Within PBEsol, BaS2 (barium sulfide) [C2/c] (+1% (001) biaxial strain) is found to have a volume of 28.5 Å³/atom. In experiments on unstrained BaS2 (C2/c), the volume is 29.04 Å³/atom (diffraction).

In2B5AlN8 [P3m1] (+2% biaxial strain in the (0001) plane) was studied in PBE, where its strain normal to the (0001) plane equals -0.679 %.